First-principles data

crystal & symmetry & system & expt. & method & remark & result \\
\hline
PbCdSSe & P3m1, no. 156 & +1% axial strain in the [11-20] direction & - & PBE & - & hole effective mass (harmonic mean over directions) 0.503 m0; strain energy 0.324 meV/atom; uniaxial stress (tension positive) 0.454 GPa \\
Ga6AlP2As5 & Cm, no. 8 & +1% axial strain in the [100] direction & - & PBE & - & calculated Eg 0.65 eV \\
HfTaO4 & R-3m, no. 166 & - & - & MACE-MPA-0 (machine-learned potential) & - & formation energy per atom -3.11 eV atom⁻¹ \\
BiGe2SbS5 & - & 2D sheet & - & r2SCAN & - & length of lattice vector a 3.903 Å; mean distance to the closest neighbouring atom 2.700 Å; thickness d from the bottommost to the topmost atom 12.80 Å; shortest S–neighbor distance in the first coordination shell 2.657 Å; largest S–ligand distance in the first coordination shell 2.978 Å \\
Cd2SeTe & R3m, no. 160 & - & - & r2SCAN & - & mass density 5.596 g/cm3; mean distance to the closest neighbouring atom 2.704 Å; length of lattice vector a 4.490 Å; cell length c 22.00 Å; shortest Cd nearest-neighbor distance 2.655 Å \\
Si2N2O & Cmc21 & +1% uniaxial strain along [001] & unstrained Si2N2O (Cmc21): volume = 11.76 Å³/atom (diffraction) & PBEsol & - & cell volume per atom 12.1 A^3/atom \\
Sn3Ge3N8 & R3, no. 146 & - & - & PBEsol & - & calculated Eg 0.67 eV \\
GeSSe & P3m1, no. 156 & (0001)-plane biaxial strain: -2.4% & - & PBE+D3(BJ) & - & lowest ω_opt(Γ) (< 0 if imaginary) 118.7 1/cm \\
Ga2Al3BN6 & P3m1 & - & - & PET-OMAD-S (machine-learned potential) & - & shear modulus (VRH average) 73.58 GPa; Young's modulus (Voigt–Reuss–Hill average) 197.0 GPa; elastic stiffness coefficient c11 286.6 GPa; elastic stiffness coefficient c12 198.9 GPa; elastic stiffness coefficient c13 112.0 GPa; elastic stiffness coefficient c33 416.4 GPa \\
Y2InN3 & P-3m1 & -2% uniaxial strain along [0001] & - & LDA & - & cell volume per atom 13.3 A^3/atom \\
stishovite (SiO2) & P42/mnm & - & optical gap = 8.75 eV (single crystal, 290 K, optical absorption threshold) & PBE & - & calculated lowest direct bandgap 5.014 eV \\
ScTaO4 & Cmc21 & - & - & PBEsol & doubtful: it includes the strain energy of another functional's geometry & formation energy per atom -3.11 eV atom⁻¹ \\